First-principles data

1. tetragonal Hg3Zn2S5 (I-4m2), +0.5% uniaxial strain along [001]: r²SCAN volume 23 Å³ per atom
2. monoclinic Cd5BeS3Te3 (Cm), -2.4% biaxial strain in the (001) plane: HSE theoretical smallest direct gap 1.598 eV
3. tetragonal CrHg3 (I4/mmm): PET-OMat-S (machine-learned potential) (remark: not the ground state) highest zone-centre vibration of the computed cell 106.9 cm⁻¹
4. hexagonal YNi2Ga (P63/mmc), -4.5% biaxial strain in the (0001) plane: r²SCAN lattice constant a 3.924 Å, lattice constant c 9.318 Å, density 7.375 g/cm³, mean distance to the nearest neighbour 2.470 Å, shortest distance from Ga to its first shell of neighbours 2.337 Å, longest distance from Ga to its first shell of neighbours 2.337 Å
5. rhombohedral Ti2Co3Mg2 (R3m): SevenNet-l3i5 (machine-learned potential) lowest optical phonon at the zone centre (negative if imaginary) 45.17 cm⁻¹
6. orthorhombic Ta3WAl12 (Immm), +1% biaxial strain in the (001) plane: r²SCAN longest distance from Al to its first shell of neighbours 2.881 Å, strain normal to the (001) plane -0.305 %
7. cubic BaCaRuGaO6 (F-43m): GGA-PBEsol (remark: not the ground state) lowest optical phonon at the zone centre (negative if imaginary) -173.2 cm⁻¹
8. monoclinic ScBi3V2O9 (C2/m): HISS (remark: doubtful: the run may have ended in a false, metastable or unconverged electronic or spin state) theoretical band gap 0.0 eV
9. tetragonal GdLa2O4Cl (P4/mmm): SevenNet-l3i5 (machine-learned potential) elastic constant C11 140.5 GPa, elastic constant C12 54.05 GPa, elastic constant C13 14.68 GPa, elastic constant C33 59.82 GPa, elastic constant C44 -11.34 GPa
10. AgCuBrI (P3m1): WC volume 28 Å³ per atom
11. ScTi4Tl5 (P4/mmm): optB88-vdW net moment 0.0 μB per atom
12. monoclinic C4H7N3Te2 (P21/c): r²SCAN+rVV10 (remark: doubtful: the cells may differ in a second way, such as a distortion that only some of them made, so their differences needn't come from the stated change) mean electron mass 0.34 electron masses
13. cubic Ti3Mg (Pm-3m): r²SCAN energy of formation 0.2 eV per atom
14. tetragonal MnCoTiSi2 (I-4m2): GGA-PBEsol shear modulus (Hill average) 66.34 GPa, Young's modulus (Hill average) 177.3 GPa, elastic constant C11 241.3 GPa, elastic constant C12 148.3 GPa, elastic constant C13 142.5 GPa, elastic constant C33 274.1 GPa
15. NpN2 (Fm-3m): PET-OMat-S (machine-learned potential) volume 12 Å³ per atom [measured: volume = 12.57 Å³/atom (298 K, diffraction)]
16. trigonal Hf2Pt2S3Se5 (P3m1), +2% uniaxial strain along [1-100], other dimensions held: PET-MAD-S 1.6+D3(BJ) (machine-learned potential) energy relative to the unstrained cell 3.570 meV/atom, uniaxial stress, positive in tension 2.564 GPa